MgCdSi2Sb4 in I-4 | PET-OMat-S (machine-learned potential) | C44 26.61 GPa | highest phonon frequency at q = 0 for the cell used in the calculation 321.8 cm^-1 | Poisson's ratio (Voigt–Reuss–Hill average) 0.308 | polycrystalline longitudinal sound velocity 3.841 km s⁻¹ | S-wave velocity of the polycrystalline material 2.022 km s⁻¹ | θD from elastic constants 214.0 K
Ag2HgGeS4 in I-42m | PET-OMAD-S (machine-learned potential) | C44 22.79 GPa | Poisson's ratio (Voigt–Reuss–Hill average) 0.379 | polycrystalline longitudinal sound velocity 3.869 km s⁻¹ | S-wave velocity of the polycrystalline material 1.707 km s⁻¹ | θD from elastic constants 203.4 K
KNaCaSn in F-43m | PBEsol | C44 18.67 GPa | Poisson's ratio (Voigt–Reuss–Hill average) 0.207 | polycrystalline longitudinal sound velocity 3.790 km s⁻¹ | S-wave velocity of the polycrystalline material 2.303 km s⁻¹ | θD from elastic constants 244.0 K
MgNb2Ir3 in P4/mmm | PET-OMat-S (machine-learned potential) | C44 94.04 GPa | Poisson's ratio (Voigt–Reuss–Hill average) 0.318 | polycrystalline longitudinal sound velocity 4.623 km s⁻¹ | S-wave velocity of the polycrystalline material 2.390 km s⁻¹ | θD from elastic constants 316.2 K
Ga2Al2BN5 in R3m | PET-OMAD-S (machine-learned potential) | C44 95.47 GPa | Poisson's ratio (Voigt–Reuss–Hill average) 0.319 | Vickers hardness (empirical model) 12.83 GPa | polycrystalline longitudinal sound velocity 8.358 km s⁻¹ | S-wave velocity of the polycrystalline material 4.307 km s⁻¹ | θD from elastic constants 667.8 K
Pt3Ag2Cu in P-3m1 | EAM (force field) | C44 41.13 GPa | Poisson's ratio (Voigt–Reuss–Hill average) 0.367 | polycrystalline longitudinal sound velocity 3.942 km s⁻¹ | S-wave velocity of the polycrystalline material 1.808 km s⁻¹ | θD from elastic constants 248.3 K
TaSbO5 in P4/nmm | MACE-MPA-0 (machine-learned potential) | C44 42.37 GPa | Poisson's ratio (Voigt–Reuss–Hill average) 0.343 | polycrystalline longitudinal sound velocity 5.280 km s⁻¹ | S-wave velocity of the polycrystalline material 2.584 km s⁻¹ | θD from elastic constants 354.0 K
Pb3ZnS3Te in R3m | PET-MAD-S 1.6 (machine-learned potential) | C44 12.38 GPa | Poisson's ratio (Voigt–Reuss–Hill average) 0.329 | polycrystalline longitudinal sound velocity 2.610 km s⁻¹ | S-wave velocity of the polycrystalline material 1.317 km s⁻¹ | θD from elastic constants 142.9 K
WRh3 in Pm-3m | vdW-DF3-opt2 | C44 198.0 GPa | Poisson's ratio (Voigt–Reuss–Hill average) 0.267 | polycrystalline longitudinal sound velocity 6.036 km s⁻¹ | S-wave velocity of the polycrystalline material 3.402 km s⁻¹ | θD from elastic constants 465.9 K
Ti3Zn2In in P4/mmm | MACE-MPA-0 (machine-learned potential) | C44 91.56 GPa | Poisson's ratio (Voigt–Reuss–Hill average) 0.299 | polycrystalline longitudinal sound velocity 5.178 km s⁻¹ | S-wave velocity of the polycrystalline material 2.775 km s⁻¹ | θD from elastic constants 360.5 K
In2GeS in I-42d | MACE-MPA-0 (machine-learned potential) | C44 20.03 GPa | highest phonon frequency at q = 0 for the cell used in the calculation 233.2 cm^-1 | Poisson's ratio (Voigt–Reuss–Hill average) 0.353 | polycrystalline longitudinal sound velocity 3.775 km s⁻¹ | S-wave velocity of the polycrystalline material 1.799 km s⁻¹ | θD from elastic constants 197.3 K
TaAu2Cu in P4/mmm | PET-OMat-S (machine-learned potential) | C44 78.78 GPa | Poisson's ratio (Voigt–Reuss–Hill average) 0.364 | polycrystalline longitudinal sound velocity 3.638 km s⁻¹ | S-wave velocity of the polycrystalline material 1.683 km s⁻¹ | θD from elastic constants 222.8 K
Cs2HgGeSe4 in I-42m | PET-OMAD-S (machine-learned potential) | C44 6.35 GPa | Poisson's ratio (Voigt–Reuss–Hill average) 0.299 | polycrystalline longitudinal sound velocity 2.381 km s⁻¹ | S-wave velocity of the polycrystalline material 1.275 km s⁻¹ | θD from elastic constants 134.4 K
Sc3InAl2N6 in P3m1 | PET-OMAD-S (machine-learned potential) | C44 123.3 GPa | Poisson's ratio (Voigt–Reuss–Hill average) 0.231 | polycrystalline longitudinal sound velocity 8.829 km s⁻¹ | S-wave velocity of the polycrystalline material 5.225 km s⁻¹ | θD from elastic constants 788.7 K
NbW2Pd3 in P4/mmm | PET-OMat-S (machine-learned potential) | C44 130.3 GPa | Poisson's ratio (Voigt–Reuss–Hill average) 0.292 | polycrystalline longitudinal sound velocity 5.057 km s⁻¹ | S-wave velocity of the polycrystalline material 2.741 km s⁻¹ | θD from elastic constants 363.3 K
Mn2Bi in P4/nmm | r2SCAN (remark: not the ground state; doubtful) | C44 21.54 GPa | Poisson's ratio (Voigt–Reuss–Hill average) 0.270 | polycrystalline longitudinal sound velocity 3.183 km s⁻¹ | S-wave velocity of the polycrystalline material 1.786 km s⁻¹ | θD from elastic constants 217.1 K
TaCrC in P3m1 | MACE-MPA-0 (machine-learned potential) | C44 76.99 GPa | Poisson's ratio (Voigt–Reuss–Hill average) 0.309 | polycrystalline longitudinal sound velocity 5.558 km s⁻¹ | S-wave velocity of the polycrystalline material 2.924 km s⁻¹ | θD from elastic constants 426.1 K
L12 TaAl3 | PBEsol | C44 91.20 GPa | Poisson's ratio (Voigt–Reuss–Hill average) 0.290 | polycrystalline longitudinal sound velocity 5.603 km s⁻¹ | S-wave velocity of the polycrystalline material 3.045 km s⁻¹ | θD from elastic constants 404.4 K
Cd2GeSiAs4 in I-4 | PET-OMAD-S (machine-learned potential) | C44 37.29 GPa | Poisson's ratio (Voigt–Reuss–Hill average) 0.298 | polycrystalline longitudinal sound velocity 4.325 km s⁻¹ | S-wave velocity of the polycrystalline material 2.320 km s⁻¹ | θD from elastic constants 266.0 K
HgGaAsS in R3m | PET-MAD-S 1.6 (machine-learned potential) | C44 27.50 GPa | Poisson's ratio (Voigt–Reuss–Hill average) 0.289 | polycrystalline longitudinal sound velocity 3.898 km s⁻¹ | S-wave velocity of the polycrystalline material 2.124 km s⁻¹ | θD from elastic constants 243.5 K
Mg3Pd2AuGa3 in P-62m | PET-OMat-S (machine-learned potential) | C44 37.83 GPa | Poisson's ratio (Voigt–Reuss–Hill average) 0.321 | polycrystalline longitudinal sound velocity 4.070 km s⁻¹ | S-wave velocity of the polycrystalline material 2.090 km s⁻¹ | θD from elastic constants 269.6 K
stannite-type Cu2ZnGeSe4 | PET-OMAD-S (machine-learned potential) | C44 37.99 GPa | Poisson's ratio (Voigt–Reuss–Hill average) 0.326 | polycrystalline longitudinal sound velocity 4.254 km s⁻¹ | S-wave velocity of the polycrystalline material 2.163 km s⁻¹ | θD from elastic constants 260.1 K; vs lab value: Debye temperature = 260 K (polycrystal, from elastic constants, from ultrasonic pulse-echo speeds of sound)
WPt2In in P4/mmm | PET-MAD-S 1.6 (machine-learned potential) | C44 43.93 GPa | Poisson's ratio (Voigt–Reuss–Hill average) 0.349 | polycrystalline longitudinal sound velocity 3.881 km s⁻¹ | S-wave velocity of the polycrystalline material 1.867 km s⁻¹ | θD from elastic constants 245.4 K
NbCoSi in F-43m | PBEsol | C44 113.4 GPa | Poisson's ratio (Voigt–Reuss–Hill average) 0.270 | polycrystalline longitudinal sound velocity 7.234 km s⁻¹ | S-wave velocity of the polycrystalline material 4.062 km s⁻¹ | θD from elastic constants 553.1 K
LaPdGe2Sn in I4mm | PET-OMat-S (machine-learned potential) | C44 22.13 GPa | Poisson's ratio (Voigt–Reuss–Hill average) 0.355 | polycrystalline longitudinal sound velocity 3.853 km s⁻¹ | S-wave velocity of the polycrystalline material 1.827 km s⁻¹ | θD from elastic constants 216.7 K
In4BP2Sb3 in R3m | PET-OMAD-S (machine-learned potential) | C44 18.75 GPa | Poisson's ratio (Voigt–Reuss–Hill average) 0.325 | Vickers hardness (empirical model) 3.248 GPa | polycrystalline longitudinal sound velocity 3.892 km s⁻¹ | S-wave velocity of the polycrystalline material 1.980 km s⁻¹ | θD from elastic constants 219.8 K
Mg4Pt2GaGe in P-6m2 | SevenNet-l3i5 (machine-learned potential) | C44 15.68 GPa | Poisson's ratio (Voigt–Reuss–Hill average) 0.394 | polycrystalline longitudinal sound velocity 3.835 km s⁻¹ | S-wave velocity of the polycrystalline material 1.607 km s⁻¹ | θD from elastic constants 206.2 K
Ga2AlBSb4 in P-42m | PBEsol | C44 44.24 GPa | Poisson's ratio (Voigt–Reuss–Hill average) 0.255 | Vickers hardness (empirical model) 5.414 GPa | polycrystalline longitudinal sound velocity 4.518 km s⁻¹ | S-wave velocity of the polycrystalline material 2.591 km s⁻¹ | θD from elastic constants 289.9 K
InGaSb2 in P3m1 | PET-OMAD-S (machine-learned potential) | C44 18.65 GPa | Poisson's ratio (Voigt–Reuss–Hill average) 0.291 | Vickers hardness (empirical model) 3.195 GPa | polycrystalline longitudinal sound velocity 3.573 km s⁻¹ | S-wave velocity of the polycrystalline material 1.938 km s⁻¹ | θD from elastic constants 203.8 K
KFeO6Cl in P312 | MACE-MPA-0 (machine-learned potential) | C44 8.74 GPa | Poisson's ratio (Voigt–Reuss–Hill average) 0.314 | polycrystalline longitudinal sound velocity 4.500 km s⁻¹ | S-wave velocity of the polycrystalline material 2.343 km s⁻¹ | θD from elastic constants 315.6 K
Zr4N2SbS in P-6m2 | SevenNet-0 (machine-learned potential) | C44 61.00 GPa | Poisson's ratio (Voigt–Reuss–Hill average) 0.332 | polycrystalline longitudinal sound velocity 5.547 km s⁻¹ | S-wave velocity of the polycrystalline material 2.781 km s⁻¹ | θD from elastic constants 365.7 K
TaCu2 in I4/mmm | SevenNet-0 (machine-learned potential) (remark: doubtful: it relaxed to a cell whose proportions differ from the given one's by over 8%) | C44 81.58 GPa | Poisson's ratio (Voigt–Reuss–Hill average) 0.349 | polycrystalline longitudinal sound velocity 3.903 km s⁻¹ | S-wave velocity of the polycrystalline material 1.878 km s⁻¹ | θD from elastic constants 260.4 K